Crystal & Symmetry & Case & Functional & Remark & Result & experiment \\
\hline
tetragonal RhCo$_{3}$Ni$_{4}$Al$_{8}$ intermetallic & P4/mmm, tetragonal & under uniaxial strain of +1.2% in the [001] direction & GGA-PBEsol & - & DOS near E$_{F}$ (about ±0.4 eV) 0.499 states/eV per atom & - \\
indium monotelluride & - & two-dimensional (2D) nanosheet, ε$_{biax}$ = +1% in plane & GGA-PBEsol & - & ionization energy 5.44 eV & - \\
tetragonal In$_{2}$WO$_{6}$ (indium tungsten oxide) & P4$_{2}$/mnm, tetragonal & (001) in-plane biaxial strain of -1% & GGA-PBE & - & lowest ω$_{opt}$(Γ) (< 0 if imaginary) 60.66 cm⁻¹ & - \\
ordered Sn$_{0.5}$Ge$_{0.5}$S$_{2}$ & - & two-dimensional (2D) nanosheet, uniaxial strain ε$_{yy}$ = +2%, y in-plane and ⊥ shortest lattice vector & HSEsol & - & ionization energy 7.16 eV & - \\
hexagonal BaSr$_{2}$Mn$_{3}$O$_{9}$ (barium strontium manganese oxide) & P6$_{3}$/mmc, hexagonal & - & r²SCAN & - & magnetic moment 0.00 μB per atom & - \\
orthorhombic Si$_{2}$CN$_{4}$ & Aea2, orthorhombic & (001) in-plane biaxial strain of +1.2% & PBE0@PBE & - & calculated VBM–CBM gap 6.48 eV & - \\
tetragonal LuSi$_{2}$NbO$_{8}$ & I-4m2, tetragonal & - & GGA-PBEsol & - & unit cell dimension a 6.592 angstrom; c lattice constant 5.926 angstrom; ρ$_{calc}$ 5.829 g cm⁻³; mean nearest-neighbour (NN) spacing 1.714 angstrom; min. Lu–1NN distance 2.154 angstrom; largest Lu–ligand distance in the first coordination shell 2.318 angstrom & - \\
cubic AsTe & Fm-3m, cubic & (111) in-plane biaxial strain of +1% & r²SCAN & doubtful & DOS near E$_{F}$ (about ±0.2 eV) 0.496 states/eV per atom; ⟨v$_{F}$⟩ 15.26 10⁵ m/s & - \\
hexagonal Ti$_{3}$Ge$_{2}$Si & P6$_{3}$/mmc, hexagonal & - & GGA-PBEsol & - & formation energy -0.48 eV atom⁻¹ & - \\
orthorhombic IrNi$_{5}$Cu$_{2}$Al$_{8}$ intermetallic & Cmmm, orthorhombic & (001) in-plane biaxial strain of +1% & GGA-PBEsol & - & unit cell dimension a 5.886 angstrom; b-axis length 8.295 angstrom; c lattice constant 8.140 angstrom; ρ$_{calc}$ 6.925 g cm⁻³; mean nearest-neighbour (NN) spacing 2.496 angstrom; min. Cu–1NN distance 2.511 angstrom & - \\
orthorhombic HfGe$_{2}$SiO$_{8}$ & Pmmm, orthorhombic & under uniaxial strain of +1.5% in the [001] direction & GGA-PBEsol & - & unit cell dimension a 2.901 angstrom; b-axis length 6.395 angstrom; c lattice constant 6.484 angstrom; ρ$_{calc}$ 6.624 g cm⁻³; mean nearest-neighbour (NN) spacing 1.882 angstrom; min. O–1NN distance 1.839 angstrom & - \\
tetragonal ordered Mg$_{0.5}$Zn$_{0.5}$O & P4/mmm, tetragonal & under uniaxial strain of -3% in the [100] direction & PBE+D3 & - & atomic volume 9.7 Å³/atom & - \\
tetragonal V$_{5}$B$_{2}$Si & I4/mcm, tetragonal & - & vdW-DF-cx & - & DOS near E$_{F}$ (about ±0.4 eV) 0.470 states/eV per atom & - \\
rhombohedral Al$_{4}$HfZrC$_{5}$ (aluminum hafnium zirconium carbide) & R3m, rhombohedral & (0001) in-plane biaxial strain of -0.75% & r²SCAN & - & unit cell dimension a 3.303 angstrom; c lattice constant 41.01 angstrom; ρ$_{calc}$ 5.628 g cm⁻³; mean nearest-neighbour (NN) spacing 2.075 angstrom; min. Hf–1NN distance 2.321 angstrom; largest Hf–ligand distance in the first coordination shell 2.351 angstrom & - \\
rhombohedral GaBAs$_{2}$ & R3m, rhombohedral & - & GGA-PBE & - & atomic volume 18.7 Å³/atom & - \\
monoclinic TiPtS$_{4}$ (titanium platinum sulfide) & C2/m, monoclinic & - & r2SCAN+rVV10 & - & calculated VBM–CBM gap 0.22 eV & - \\
B2 IrAl & Pm-3m, cubic & - & GGA-PBE & - & atomic volume 13.7 Å³/atom & - \\
6R-calcium disilicide & R-3m, rhombohedral & - & revPBE & - & atomic volume 22.3 Å³/atom & CaSi2 (P-3m1): volume 22.25 Å³/atom (diffraction) \\
rhombohedral Mg$_{2}$TiGeO$_{6}$ & R3, rhombohedral & - & GGA-PBE & - & hole effective mass m$_{h}$* harmonically averaged over directions 1.587 m₀ & - \\
GeSi3O8 & C2 & +0.5% biaxial strain in the (001) plane & GGA-PBE & - & atomic volume 15.5 Å³/atom & - \\
cubic Li$_{2}$AuGa intermetallic & F-43m, cubic & - & GGA-PBEsol & without LO-TO splitting & highest optical phonon frequency at Γ 403 cm⁻¹ & - \\
orthorhombic ordered PbS$_{0.5}$Se$_{0.5}$ & Pmmn, orthorhombic & with the lattice vectors of Sn$_{2}$SSe & GGA-PBE & - & calculated minimum direct band gap 0.164 eV & unstrained PbS0.5Se0.5 (alloy, Fm-3m): band gap 0.33 eV (300 K) \\
stishovite (SiO2) & P42/mnm & - & WC & - & calculated VBM–CBM gap 5.59 eV & optical gap 8.75 eV (single crystal, 290 K, optical absorption threshold) \\
LiBiSeTe & Pmn21 & +3% uniaxial strain along [001] & GGA-PBEsol & - & largest Bi–ligand distance in the first coordination shell 3.581 angstrom; average strain perpendicular to the loading direction -0.443 % & - \\
Ta3Ge2Si & P-3m1 & - & PET-OMAD-S (machine-learned potential) & without LO-TO splitting & highest optical phonon frequency at Γ 404 cm⁻¹ & - \\
Ni2GaBi & Pmn21 & +1.6% biaxial strain in the (001) plane & revPBE & - & DOS near E$_{F}$ (about ±0.2 eV) 0.613 states/eV per atom & - \\
Pt3TeSe5 & P3m1 & - & PBE+D3(BJ) & - & DOS near E$_{F}$ (about ±0.2 eV) 0.284 states/eV per atom & - \\
trigonal Ge$_{2}$V$_{2}$Te$_{5}$ & P-3m1, trigonal & P-3m1 configuration, 29% heteroatomic pairs & HSEsol & - & largest on-site spin moment 2.087 μB & - \\
pyrophanite (manganese(II) titanate) & - & - & r2SCAN+rVV10 & - & largest on-site spin moment 4.433 μB & ordered moment 4.55 μB (powder, for Mn, 4.2 K, neutron diffraction) \\
rhombohedral Ti$_{5}$RuAlC$_{3}$ (titanium ruthenium aluminum carbide) & R3m, rhombohedral & under uniaxial strain of +3% in the [0001] direction & GGA-PBE & - & atomic volume 13.0 Å³/atom & - \\
hexagonal ScTaC$_{2}$ (scandium tantalum carbide) & P6$_{3}$/mmc, hexagonal & (11-20) in-plane biaxial strain of -0.5% & GGA-PBE & - & unit cell dimension a 3.217 angstrom; c lattice constant 10.39 angstrom; ρ$_{calc}$ 8.874 g cm⁻³; mean nearest-neighbour (NN) spacing 2.246 angstrom; min. Sc–1NN distance 2.304 angstrom; largest Sc–ligand distance in the first coordination shell 2.311 angstrom & - \\
tetragonal GeSi$_{5}$ & I-4m2, tetragonal & (110) in-plane biaxial strain of -1% & GFN1-xTB (tight binding) & without LO-TO splitting & highest optical phonon frequency at Γ 450 cm⁻¹ & - \\